{"compound": "luzonite AsCu3S4", "method": "DFT-PBEsol", "volume per atom [Å^3/atom]": 17.8, "expt.": "AsCu3S4 (Pmn21): volume = 18.46 Å³/atom (diffraction)"}
{"compound": "SiP", "space_group": "R-3m", "system": "at 4.5 GPa", "method": "r²SCAN+D3(BJ)", "a [Å]": 3.466, "cell length c [Å]": 21.31, "theoretical density [g cm⁻³]": 2.655, "⟨d_NN⟩ [Å]": 2.231, "shortest center-to-vertex distance in the P coordination polyhedron [Å]": 2.231, "maximum distance from P to its first-shell neighbors [Å]": 2.231, "expt.": "SiP (Cmc21) at ambient pressure: density = 2.4 g/cm³ (powder)"}